DFT results

| formula | space group | functional | cell volume per atom [Å3/atom] | measured |
|---|---|---|---|---|
| ordered Al0.75Ga0.25P0.25As0.75 | Pm | PET-OMat-S (machine-learned potential) | 22.9 | - |
| ordered Zn0.5Cd0.5S0.75Se0.25 | Amm2 | Stillinger-Weber (force field) | 23.0 | - |
| cubic KSF | Fm-3m | PET-OMAD-S (machine-learned potential) | 14.7 | volume = 14.99 Å³/atom (diffraction) |
| orthorhombic tridymite (SiO2) | C2221 | MACE-MPA-0 (machine-learned potential) | 15.8 | volume = 15.08 Å³/atom (diffraction) |
| C2Cs2Pt | P-3m1 | PET-OMat-S (machine-learned potential) | 30.0 | volume = 28.71 Å³/atom (diffraction) |
| ordered Zr0.25Hf0.5Ti0.25O2 | Pm | DFT (LDA) | 19.2 | - |
| rhombohedral SbI3 | R-3 | SevenNet-0+D3(BJ) (machine-learned potential) | 40.6 | volume = 42.20 Å³/atom (diffraction) |
| Fe2NiW2 | Cmmm | PET-OMat-S (machine-learned potential) | 12.8 | - |